First-principles data

Au2CuIn (space group P-6m2)
functional: r²SCAN+D3(BJ)
density of states within about 0.2 eV of the Fermi level: 0.241 states/eV per atom

bcc Mo, under +1.5% shear between [110] and [001]
functional: PBEsol
density of states within about 0.2 eV of the Fermi level: 0.621 states/eV per atom
mean Fermi velocity: 8.056 10⁵ m/s
Drude plasma energy (mean over directions): 8.868 eV
resistivity times mean free path, ρλ (mean over directions): 5.825 10⁻¹⁶ Ω m²
energy relative to the unstrained cell: 1.252 meV/atom
shear stress: 1.739 GPa
measured: Mo (Im-3m): product of resistivity and mean free path = 7.7 10⁻¹⁶ Ω m² (film, 295 K, by Fuchs' model, Fuchs-Sondheimer fit of resistivity against thickness); unstrained Mo (Im-3m): plasma energy = 7.2 eV (295 K, Drude fit)

Pt (space group Fm-3m), under +3.6% shear between [110] and [001]
functional: rev-vdW-DF2
density of states within about 0.2 eV of the Fermi level: 1.802 states/eV per atom
mean Fermi velocity: 4.163 10⁵ m/s
Drude plasma energy (mean over directions): 8.625 eV
resistivity times mean free path, ρλ (mean over directions): 3.675 10⁻¹⁶ Ω m²
energy relative to the unstrained cell: 4.294 meV/atom
shear stress: 2.651 GPa
measured: unstrained Pt (Fm-3m): plasma energy = 6.6 eV (300 K, infrared Drude fit)

C54 TiSi2 (space group Fddd), under biaxial strain of -1% in the (001) plane
functional: PBEsol
density of states within about 0.2 eV of the Fermi level: 0.362 states/eV per atom
Drude plasma energy (mean over directions): 5.190 eV
resistivity times mean free path, ρλ (mean over directions): 12.01 10⁻¹⁶ Ω m²
energy relative to the unstrained cell: 3.217 meV/atom
mean in-plane stress, positive in tension: -3.778 GPa
measured: unstrained TiSi2 (Fddd): plasma energy = 4.2 eV (optical)

WSiC2 (space group P3m1)
functional: r²SCAN+D3(BJ)-ATM
density of states within about 0.2 eV of the Fermi level: 0.342 states/eV per atom

MoTiN (space group P3m1), lattice fixed to that of TiMoC
functional: r²SCAN
density of states within about 0.2 eV of the Fermi level: 0.452 states/eV per atom
mean Fermi velocity: 4.817 10⁵ m/s
Drude plasma energy (mean over directions): 5.026 eV
Drude plasma energy (in the basal plane): 4.905 eV
Drude plasma energy (along c): 5.260 eV
resistivity times mean free path, ρλ (mean over directions): 10.43 10⁻¹⁶ Ω m²

GaRhRuNb (space group P4mm)
functional: vdW-DF2
density of states within about 0.2 eV of the Fermi level: 0.707 states/eV per atom
mean Fermi velocity: 3.724 10⁵ m/s

CsCl-type RuSi, under uniaxial strain of +0.75% in the [110] direction
functional: PBEsol
remark: doubtful
density of states within about 0.2 eV of the Fermi level: 0.125 states/eV per atom

GaNi2Sc (space group Fm-3m)
functional: PBEsol
density of states within about 0.2 eV of the Fermi level: 0.596 states/eV per atom
mean Fermi velocity: 4.737 10⁵ m/s
shear modulus (Hill average): 54.37 GPa
Young's modulus (Hill average): 145.4 GPa
elastic constant C11: 193.4 GPa
elastic constant C12: 125.9 GPa

PtRuZrSi2 (space group I-4m2)
functional: r²SCAN
density of states within about 0.2 eV of the Fermi level: 0.351 states/eV per atom
shear modulus (Hill average): 102.4 GPa
Young's modulus (Hill average): 263.7 GPa
elastic constant C11: 335.4 GPa
elastic constant C12: 150.0 GPa
elastic constant C13: 130.5 GPa

α-Sn (space group Fd-3m), under biaxial strain of +0.75% in the (110) plane
functional: MS2
density of states within about 0.2 eV of the Fermi level: 0.050 states/eV per atom

TaHfCN (space group P4/mmm)
functional: PBE
density of states within about 0.2 eV of the Fermi level: 0.319 states/eV per atom
mean Fermi velocity: 9.004 10⁵ m/s

Pd2Si (space group Fm-3m)
functional: r²SCAN
density of states within about 0.2 eV of the Fermi level: 0.476 states/eV per atom
mean Fermi velocity: 6.829 10⁵ m/s

PbSc3C (space group Pm-3m)
functional: rev-vdW-DF2
density of states within about 0.2 eV of the Fermi level: 0.515 states/eV per atom

AuCu3-type In3Sc
functional: rSCAN
density of states within about 0.2 eV of the Fermi level: 0.457 states/eV per atom

Y2C (space group R-3m)
functional: PBE
density of states within about 0.2 eV of the Fermi level: 0.912 states/eV per atom
mean Fermi velocity: 2.187 10⁵ m/s

RuCu (space group P-6m2)
functional: PBEsol+SOC
density of states within about 0.2 eV of the Fermi level: 1.205 states/eV per atom
mean Fermi velocity: 3.580 10⁵ m/s

HfMoC2 (space group P-3m1)
functional: PBEsol
density of states within about 0.2 eV of the Fermi level: 0.395 states/eV per atom
mean Fermi velocity: 3.333 10⁵ m/s
shear modulus (Hill average): 156.2 GPa
Young's modulus (Hill average): 394.9 GPa
elastic constant C11: 479.7 GPa
elastic constant C12: 125.9 GPa

Ti2CN (space group R3m), lattice fixed to that of Hf2CN
functional: BLYP
density of states within about 0.2 eV of the Fermi level: 0.637 states/eV per atom
mean Fermi velocity: 2.736 10⁵ m/s

D022 VAl3 (space group I4/mmm), +3% biaxial strain in the (001) plane, other dimensions held
functional: LAK
remark: doubtful
density of states within about 0.2 eV of the Fermi level: 0.166 states/eV per atom

Ni2CaSi2 (space group I4/mmm)
functional: r²SCAN
density of states within about 0.2 eV of the Fermi level: 0.556 states/eV per atom
Drude plasma energy (mean over directions): 5.508 eV
Drude plasma energy (in the basal plane): 5.532 eV
Drude plasma energy (along c): 5.460 eV
resistivity times mean free path, ρλ (mean over directions): 9.471 10⁻¹⁶ Ω m²
resistivity times mean free path, ρλ (in the basal plane): 8.760 10⁻¹⁶ Ω m²

WP (space group P-6m2)
functional: LDA
density of states within about 0.2 eV of the Fermi level: 0.371 states/eV per atom
mean Fermi velocity: 6.962 10⁵ m/s
Drude plasma energy (mean over directions): 6.071 eV
Drude plasma energy (in the basal plane): 5.681 eV
Drude plasma energy (along c): 6.785 eV
resistivity times mean free path, ρλ (mean over directions): 10.21 10⁻¹⁶ Ω m²

rock-salt GaTe (space group Fm-3m)
functional: PBE
density of states within about 0.2 eV of the Fermi level: 0.385 states/eV per atom
mean Fermi velocity: 11.73 10⁵ m/s

ZrTi2C3 (space group I4/mmm)
functional: PBE
density of states within about 0.2 eV of the Fermi level: 0.140 states/eV per atom

Al2Sr (space group Fd-3m), lattice fixed to that of SrRh2
functional: PW91+SOC
density of states within about 0.2 eV of the Fermi level: 0.457 states/eV per atom

Al6WZr (space group P4/mmm)
functional: PW91
density of states within about 0.2 eV of the Fermi level: 0.365 states/eV per atom

HfZrCO (space group P3m1), on the lattice of HfZrCN
functional: PBEsol
density of states within about 0.2 eV of the Fermi level: 0.233 states/eV per atom
mean Fermi velocity: 4.397 10⁵ m/s
Drude plasma energy (mean over directions): 3.305 eV
Drude plasma energy (in the basal plane): 2.668 eV
Drude plasma energy (along c): 4.306 eV
resistivity times mean free path, ρλ (mean over directions): 21.46 10⁻¹⁶ Ω m²

bcc Nb, P = 2 GPa
functional: PBEsol
density of states within about 0.2 eV of the Fermi level: 1.504 states/eV per atom
mean Fermi velocity: 5.691 10⁵ m/s

fluorite-type Ga2Au, under biaxial strain of +1.5% in the (001) plane
functional: r²SCAN
density of states within about 0.2 eV of the Fermi level: 0.298 states/eV per atom
mean Fermi velocity: 11.50 10⁵ m/s
mean in-plane stress, positive in tension: 1.350 GPa

CaF2-type CoSi2, under uniaxial strain of -0.75% in the [001] direction
functional: PBEsol
density of states within about 0.2 eV of the Fermi level: 0.339 states/eV per atom
mean Fermi velocity: 7.530 10⁵ m/s
Drude plasma energy (mean over directions): 6.460 eV
Drude plasma energy (in the basal plane): 6.487 eV
Drude plasma energy (along c): 6.405 eV
resistivity times mean free path, ρλ (mean over directions): 9.231 10⁻¹⁶ Ω m²
measured: unstrained CoSi2 (Fm-3m): plasma energy = 5.8 eV (optical)

NbTaP2 (space group P4/mmm)
functional: LDA
density of states within about 0.2 eV of the Fermi level: 0.678 states/eV per atom

Mo2Ta (space group I4/mmm), lattice fixed to that of TaNi2
functional: r²SCAN
density of states within about 0.2 eV of the Fermi level: 0.557 states/eV per atom
mean Fermi velocity: 7.786 10⁵ m/s
Drude plasma energy (mean over directions): 9.644 eV
Drude plasma energy (in the basal plane): 9.593 eV
Drude plasma energy (along c): 9.745 eV
resistivity times mean free path, ρλ (mean over directions): 5.185 10⁻¹⁶ Ω m²